DFT results

Crystal & Space group & lab value & Functional & Result \\
\hline
CoNi₃S₄ & P-43m & - & r²SCAN+rVV10 & calculated band gap 0.0 eV \\
Sc₄AgAl₃ & I4/mmm & - & PBEsol & volume 19 Å³/atom \\
Cu2Sb-type manganese aluminum germanide & P4/nmm & ordered moment 1.4 μB (powder, for Mn, neutron diffraction) & PBEsol & density of states within about 0.4 eV of the Fermi level 0.564 states/eV per atom; spin polarisation near the Fermi level -40.58 %; largest spin moment on one atom 1.767 μB \\
Cs2CaTeS & Ima2 & - & PBEsol & mean electron effective mass 0.31 m_e \\